scheelite-type NaReO4, at the lattice parameters of AgReO4
functional: r2SCAN
θ_D from elastic constants: 230.8 K

TiCo (space group Pm-3m), P = 4 GPa
functional: RPBE
Fermi-surface average of v_F: 3.563 10⁵ m/s

CoNi2Ge6 (space group I4/mmm), +1% equibiaxial strain in (001)
functional: PBE
average DOS within approximately ±0.2 eV of the Fermi level: 0.416 states/eV per atom
strain-induced change in total energy: 1.338 meV per atom
average in-plane stress (tensile positive): 1.425 GPa

Sn3N4 (space group I-43d)
functional: PBE
energy difference ΔE with respect to the Fd-3m phase: 123.5 meV per atom

LuCrO3 (space group Pnma)
functional: PBE
remark: not the ground state
volume per atom: 10.9 Å³/atom

BaPd2P2 (space group P4/mmm)
functional: PBEsol
min. optical phonon freq. at Γ (imag. as negative): 89.76 1/cm

Sc3Fe4IrC2 (space group P4/mbm)
functional: PBE
largest single-site spin moment (m_max): 0.390 μ_B

La2ScGaO6 (space group P4/mmm)
functional: MACE-MPA-0 (machine-learned potential)
modulus of rigidity (Hill average): 90.68 GPa
Hill Young's modulus E_H: 231.1 GPa
single-crystal elastic constant C11: 291.5 GPa
single-crystal elastic constant C12: 125.0 GPa
single-crystal elastic constant C13: 99.61 GPa
single-crystal elastic constant C33: 304.2 GPa

Pt3Ge (space group C2/m), P = 3 GPa
functional: LDA
remark: doubtful
average DOS within approximately ±0.2 eV of the Fermi level: 0.228 states/eV per atom

ordered W0.75Mo0.25O3 (space group I4mm), -2.4% [110] uniaxial strain
functional: PBEsol
calculated minimum vertical band gap: 0.327 eV

Ba3HfZr2O9 (space group Cmmm)
functional: HSE06@PBE
calculated electronic band gap: 5.07 eV

cubic InN, -4.5% equibiaxial strain in (001)
functional: GFN1-xTB (tight binding)
min. optical phonon freq. at Γ (imag. as negative): 439.0 1/cm

HfNiSi (space group F-43m), +2.25% uniaxial strain along [001]
functional: RPBE
strain-induced change in total energy: 5.074 meV per atom
σ (uniaxial, tension positive): 4.304 GPa

ordered ZnSe0.5Te0.5 (space group R3m)
functional: AM05
calculated minimum vertical band gap: 0.680 eV
lab value: ZnSe0.5Te0.5 (alloy, F-43m): band gap 2.3 eV

GaBNP (space group P-6m2)
functional: r²SCAN+D3(BJ)
volume per atom: 15.8 Å³/atom

Zr7P4O8 (space group P-1), +1.5% uniaxial deformation along [010], cell otherwise fixed
functional: r2SCAN
average nearest-neighbor distance ⟨d_NN⟩: 2.206 Å
distance from phosphorus to the closest atom in its first coordination shell: 2.553 Å
longest P bond length in the first coordination shell: 2.753 Å

ordered Hf0.5Zr0.5O2 (space group P-4m2), -3% equibiaxial strain in (100)
functional: PBEsol
volume per atom: 10.6 Å³/atom

Sn3S2Se (space group P2/m)
functional: LDA
volume per atom: 24.0 Å³/atom

ordered Cd0.2Hg0.8Se (space group I-4m2)
functional: PBEsol
ρ_calc: 7.534 g/cc
average nearest-neighbor distance ⟨d_NN⟩: 2.654 Å
lattice parameter a: 4.346 Å
c: 30.56 Å
average of the 4 shortest interatomic distances from the Hg site: 2.660 Å

ordered Sc0.75In0.25N (space group P4/mmm)
functional: PBE
lattice parameter a: 3.220 Å
c: 9.176 Å
ρ_calc: 5.334 g/cc
average nearest-neighbor distance ⟨d_NN⟩: 2.242 Å

rhombohedral LaMnO3
functional: PBE
ρ_calc: 6.592 g/cc
average nearest-neighbor distance ⟨d_NN⟩: 2.088 Å
lattice parameter a: 5.605 Å
c: 13.44 Å
average of the 6 shortest interatomic distances from the Mn site: 2.004 Å
lab value: density 6.785 g/cm³ (trigonal R-3c, polycrystal, XRD Rietveld), a = 5.536, c = 13.367 Å (trigonal R-3c, polycrystal, XRD Rietveld)

CsH2SbO4 (space group P2_1), at the lattice parameters of CsH2PO4
functional: PBE
remark: without LO-TO splitting
maximum zone-center phonon frequency (no LO-TO splitting): 2063 1/cm

B-Nb2O5 (space group C2/c), -0.5% uniaxial strain along [100]
functional: PBEsol
volume per atom: 12.0 Å³/atom
lab value: unstrained Nb2O5 (C2/c): volume 11.91 Å³/atom (diffraction)

Ga3PAs2 (space group P3m1), +1.5% biaxial strain in the (0001) plane, other dimensions held
functional: PBE
average nearest-neighbor distance ⟨d_NN⟩: 2.456 Å
distance from gallium to the closest atom in its first coordination shell: 2.398 Å
longest Ga bond length in the first coordination shell: 2.498 Å

Pt3Ni3Al2 (space group Pmmm), +0.8% equibiaxial strain in (001)
functional: PBE
volume per atom: 13.4 Å³/atom

ordered InSe0.5S0.5, 2D slab
functional: PBE
calculated electronic band gap: 1.48 eV

rammelsbergite (NiAs2)
functional: r2SCAN
remark: doubtful: it includes the strain energy of another functional's geometry
formation enthalpy: -0.29 eV per atom

Ca4PBiO (space group I4mm)
functional: PET-MAD-S 1.6 (machine-learned potential)
min. optical phonon freq. at Γ (imag. as negative): 81.25 1/cm

Sr2Hf7O16 (space group R-3), -1.5% equibiaxial strain in (0001)
functional: PBE
strain-induced change in total energy: 6.527 meV per atom
average in-plane stress (tensile positive): -5.346 GPa

TiSiO4 (space group Cmmm), at the lattice parameters of GeSiO4
functional: GW (G0W0@PBE)
calculated minimum vertical band gap: 2.997 eV

ordered GaSe0.25S0.75 (space group P3m1)
functional: PET-OMat-S+D3(BJ) (machine-learned potential)
volume per atom: 22.2 Å³/atom

ordered Sn2.25Ge0.75O4 (space group C222)
functional: MACE-MPA-0 (machine-learned potential)
formation enthalpy: -1.59 eV per atom